Computed values

At the PBE0@PBE level, a 2D sheet of Mo3S4Te2 (εxx = +1.6%, other strain components zero, x ∥ shortest lattice vector) shows a calculated smallest valence-to-conduction band gap at the same k-point of 2.721 eV. According to RPBE, the Lu-Rh-Co compound LuRhCo (Imma, #74) (under biaxial strain of +3% in the (001) plane) has a density of states N(E) averaged over approximately EF ± 0.2 eV of 1.061 states/eV per atom, a spin polarization around the Fermi energy of -31.62 % and a highest spin moment of any atom of 1.307 Bohr magnetons. According to DFT-HSE06, Na6VWO8 (P2) has a calculated electronic band gap of 2.54 eV. At the DFT-PBE level, CuPt-ordered GaAlAs2 (R3m, #160) (under biaxial strain of +1% in the (0001) plane) shows a lattice constant a of 4.101 Å, a length of lattice vector c of 19.79 Å, a volumetric mass density of 4.262 g/cm³, an average nearest-neighbor distance ⟨dNN⟩ of 2.489 Å, a min. As–1NN distance of 2.484 Å and a maximum distance from As to its first-shell neighbors of 2.507 Å. According to SCAN, the tungsten aluminum nitride W2Al5N7 (P-6m2, #187) has a calculated electronic band gap of 0.00 eV. At the DFT-r2SCAN level, the Ti-Mo compound TiMo (Pm-3m, #221) shows a density of states N(E) averaged over approximately EF ± 0.2 eV of 1.706 states/eV per atom, a Fermi velocity averaged over the Fermi surface of 4.356 10⁵ m/s and an energy difference ΔE with respect to the C2/m phase of -97.37 meV atom⁻¹. According to DFT-PBEsol, magnesium monosulfide (P63mc, #186) has a lowest Γ-point phonon frequency excluding acoustic modes (imaginary reported as negative) of 59.65 1/cm. According to PET-OMat-S (machine-learned potential), InBN2 (P3m1, #156) has an elastic stiffness coefficient c11 of -88.40 GPa, an elastic stiffness coefficient c12 of 413.5 GPa, an elastic stiffness coefficient c13 of 101.7 GPa, an elastic stiffness coefficient c33 of 492.8 GPa and an elastic stiffness coefficient c44 of 42.72 GPa. According to DFT-r2SCAN, Mg2CuZnO4 (Amm2) has a magnetic moment of 0.12 μB per atom. At the rigid-ion Morse (force field) level, the strontium titanium tin oxide Sr2TiSnO6 (P4/mmm, #123) (P = 9 GPa) (remark: without LO-TO splitting) shows a top zone-centre optical mode of 858 1/cm. According to rSCAN, strontium aluminum niobate (P4/mmm, #123) (under biaxial strain of -2% in the (100) plane) has a strain energy Es of 12.88 meV atom⁻¹ and an average in-plane stress (tensile positive) of -8.482 GPa. At the DFT (LDA) level, greenockite (cadmium monosulfide) (under biaxial strain of +2.4% in the (0001) plane) shows a calculated smallest valence-to-conduction band gap at the same k-point of 0.967 eV. As measured, unstrained CdS (greenockite, P63mc) has a band gap of 2.4 eV. At the DFT-PBE level, the tantalum iridium oxide TaIrO4 (P21/c, #14) shows a mean atomic volume of 10.5 A^3/atom. At the DFT-PBEsol level, LiOsO3 (R-3c) shows a density of states N(E) averaged over approximately EF ± 0.2 eV of 0.534 states/eV per atom. At the DFT (LDA) level, GaInAsBi (R3m, #160) (remark: doubtful) shows an elastic stiffness coefficient c44 of 21.65 GPa, a ν_VRH of 0.298, a vL (polycrystal) of 3.556 km/s, a transverse sound velocity vt of the polycrystalline aggregate of 1.907 km/s and a Debye temperature derived from elastic moduli of 205.3 K. At the DFT-PBEsol level, CdHgTe2 (P3m1) (+3.6% shear strain between [11-20] and [1-100]) shows a calculated electronic band gap of 0.00 eV. At the DFT-HSE06 level, YAgSTe (Pmm2, #25) (keeping the ScAgSTe lattice) shows a calculated smallest valence-to-conduction band gap at the same k-point of 1.067 eV. According to DFT (LDA), B1 barium monosulfide (remark: without LO-TO splitting) has a top zone-centre optical mode of 154 1/cm. Experiment gives BaS (Fm-3m) a highest zone-centre phonon of 150 cm⁻¹ (infrared reflection TO mode). According to DFT (LDA), ZrHfSi2 (Pmmm) has a heat of formation of -0.59 eV/atom. According to DFT-PBEsol, the mercury zinc oxide HgZnO2 (P3m1, #156) has a lowest Γ-point phonon frequency excluding acoustic modes (imaginary reported as negative) of 29.70 1/cm. According to BLYP, Ti3Ir3GeSi2 (P-6, #174) (remark: doubtful: it includes the strain energy of another functional's geometry) has a heat of formation of -0.75 eV/atom. According to EAM (force field), the Pt-Cu-Al compound PtCu3Al4 (P4/mmm, #123) (under biaxial strain of +3% in the (001) plane) has a strain energy Es of 7.833 meV atom⁻¹ and an average in-plane stress (tensile positive) of 2.987 GPa. According to rev-vdW-DF2, CsRbPdBr5Cl (Imm2, #44) has a mean atomic volume of 31.9 A^3/atom. According to DFT-PBEsol, Hf3Si3N8 (R3, #146) has a lattice constant a of 9.153 Å, a length of lattice vector c of 6.689 Å, a volumetric mass density of 7.512 g/cm³ and an average nearest-neighbor distance ⟨dNN⟩ of 1.811 Å. At the r²SCAN+D3(BJ) level, RbCd2AsSe (I-4m2) shows a mean atomic volume of 33.3 A^3/atom. According to DFT-PBEsol, Hg2SSe (P-4m2, #115) (under biaxial strain of -0.5% in the (001) plane) (remark: doubtful: it includes the strain energy of another functional's geometry) has a strain energy Es of -1.429 meV atom⁻¹. At the PET-OMat-S (machine-learned potential) level, Zn2SSe (Cm, #8) shows a heat of formation of -0.75 eV/atom. At the DFT-PBEsol level, wurtzite AlAs (P63mc) (on the lattice of GaAs) (remark: without LO-TO splitting) shows a top zone-centre optical mode of 356 1/cm. In experiments on unstrained AlAs (zinc blende, F-43m), the highest zone-centre phonon is 363 cm⁻¹ (Raman). At the DFT-PBE level, Zr2CN (P4/mmm) (+1.5% biaxial strain in the (100) plane) (remark: without LO-TO splitting) shows a top zone-centre optical mode of 494 1/cm. At the DFT-PBE level, the holmium cobalt germanide HoCo6Ge6 (P6/mmm, #191) shows a heat of formation of -0.34 eV/atom. According to HSE06@PBE, β-Si3N4 (P63/m) (at 20 GPa) has a calculated electronic band gap of 6.03 eV. Experimentally, Si3N4 (amorphous) at ambient pressure has a band gap of 5.0 eV (stoichiometric). At the SevenNet-l3i5 (machine-learned potential) level, the magnesium zinc oxide MgZnO2 (P3m1, #156) shows a mean atomic volume of 12.3 A^3/atom.